DFT results

Task: estimate the PBEsol result for ordered In0.8Ga0.2As [Imm2].
Answer: mean atomic volume 27.0 Å³ per atom

Q: What does OFR2 give for hcp calcium metal?
A: The mean atomic volume is 41.5 Å³ per atom.
As measured, Ca (Fm-3m) has a volume of 43.34 Å³/atom (diffraction).

Q: What does r2SCAN+D3(BJ)-ATM give for Li2O (dilithium oxide) [P42/mnm] (ε_biax = -2.4% in the (110) plane)?
A: The mean atomic volume is 8.8 Å³ per atom.
Experimentally, unstrained Li2O (Fm-3m) has a volume of 8.23 Å³/atom (diffraction).

Q: What does PET-MAD-S 1.6 (machine-learned potential) give for SrMg2AsP [P-3m1] (2 + 2 superlattice)?
A: The mean atomic volume is 24.1 Å³ per atom.